DFT results

At the hybrid DFT (HSE06) level, 2H-AlN (temperature: 300, grain: 20) shows a largest principal value of the lattice thermal conductivity tensor at 300 K (HSE06, phonon BTE) of 343.44 W/m·K, an average lattice thermal conductivity without isotope scattering at 300 K from the Boltzmann transport equation using HSE06 of 333.29 W/m·K, a 4ph share of the total scattering rate of heat-carrying phonons at 300 K (HSE06 phonon BTE) of 2.1 %, a phonon mean free path at which the normalized cumulative κ<sub>L</sub> reaches 0.5 (BTE with HSE06, T = 300 K) of 260.2 nm, an aa component of the lattice thermal conductivity tensor at 300 K (phonon Boltzmann equation, DFT-HSE06) of 343.44 W/m·K and a κ<sub>L</sub> along b at 300 K (BTE, HSE06) of 343.44 W/m·K. As measured, it has a thermal conductivity of 250 W/(m K) (ceramic). At the DFT (r2SCAN) level, MoN (P-6m2) shows a bulk modulus B of 370 GPa. As measured, MoN (P63mc) has a bulk modulus of 360 GPa (polycrystal, ultrasonic velocities). According to DFT (r2SCAN), Al<sub>3</sub>La<sub>4</sub>O<sub>10</sub> (I4/mmm) has a cell volume per atom of 12 Å3/atom. According to DFT (r2SCAN), KDyS2 (R-3m) has a formation enthalpy of -2.2 eV per atom.